Calculations on Se substituting for S in K2Cd2STe2 (space group C2/m) (1 in 4) with r2SCAN meta-GGA yield a cell length a of 14.79 Å, a cell length b of 4.566 Å, a c-axis length of 8.290 Å, an average bond length at the dopant site (2 nearest neighbors) of 2.601 Å and a relative change in volume per atom of 1.159 %.
With r2SCAN meta-GGA, we obtain for Y3Ir2Pd (space group Cmmm) a cell length a of 4.907 Å, a cell length b of 14.71 Å and a c-axis length of 3.384 Å.
Calculations on B_S in Sc4SbS2 (space group P2_1/m) (1 out of 8) with r2SCAN meta-GGA yield a cell length a of 3.801 Å, a cell length b of 12.35 Å, a c-axis length of 6.346 Å, an average bond length at the dopant site (6 nearest neighbors) of 2.388 Å and a relative change in volume per atom of -0.516 %.
Calculations on Ca_Mg (next to 2 Ir, 5 La, 4 Mg and 1 Rh) in Mg4La2IrRh (space group Amm2) (1 out of 12) with r2SCAN meta-GGA yield a cell length a of 8.604 Å, a cell length b of 4.180 Å, a c-axis length of 10.46 Å, an average bond length at the dopant site (12 nearest neighbors) of 3.303 Å and a relative change in volume per atom of 2.488 %.
Calculations on Zn_Au in Sc3CoAu2 (space group P4/mmm) (x_Zn = 25%) with DFT (PBEsol) yield a cell length a of 3.202 Å, a c-axis length of 10.14 Å, an average bond length at the dopant site (14 nearest neighbors) of 3.042 Å and a relative change in volume per atom of -0.973 %.
Experiment gives Co3Si (P63/mmc) a = 4.98, c = 4.07 Å (powder). With r2SCAN meta-GGA, we obtain for Co3Si (space group P6_3/mmc) a cell length a of 4.892 Å and a c-axis length of 3.909 Å.
Calculations on S substituting for O in Ba2LiOsO6 (space group Fm-3m) (16.7% S) with r2SCAN meta-GGA yield a cell length a of 8.455 Å, a mean separation between the doped site and its nearest neighbour (NN) of 2.329 Å and a relative change in volume per atom of 14.08 %.
With DFT (PBEsol), we obtain for Pt2Au (space group I4/mmm) a cell length a of 2.801 Å, a c-axis length of 11.97 Å, a density ρ of 20.75 g/cm³, a mean distance to the closest neighbouring atom of 2.769 Å and a min. internuclear distance of 2.753 Å.